Task: estimate the r2SCAN+rVV10 result for C4H10CdCl4F6N2 (C2/c).
Answer: modulus of elasticity in shear 7.4 GPa, elastic modulus (E) 19.3 GPa, Poisson's ratio 0.31, volumetric mass density 2.34 g cm⁻³, bulk modulus (K) 16.0 GPa and universal elastic anisotropy (A_U) 0.68

Experimentally, FeNi3 (Pm-3m) has a saturation moment per atom of 1.183 μB (magnetic induction).
Q: What does r2SCAN meta-GGA give for FeNi3 (Pmmn)?
A: The magnetic moment is 1.28 μB/atom.

Q: What does r2SCAN meta-GGA give for Sr2Pd4Ga3Al (P-4m2)?
A: The C11 is 120 GPa, the C12 is 58.6 GPa, the C13 is 80.6 GPa, the C33 is 104 GPa, the C44 is 32.5 GPa and the C66 is 10.4 GPa.

Q: What does r2SCAN meta-GGA give for Y2Cu3AuAl4 (P-4m2)?
A: The λ_dip (reflectance) is 520 nm and the R at the reflectance dip is 38 %.